Calculated properties

r²SCAN run on Cd₃Sn in #221 finished: bulk modulus = 52 GPa
HSE run on ordered ZnS₀.₇₅Te₀.₂₅ in #38 finished: calculated band gap = 1.67 eV
HSE run on Zn3Se2Te in Imm2 (remark: without LO-TO splitting) finished: highest zone-center phonon = 213 cm⁻¹
HSE run on α-quartz O₂Si in #154 finished: volume = 13.0 Å³ per atom; vs lab value: volume 12.58 Å³/atom (diffraction)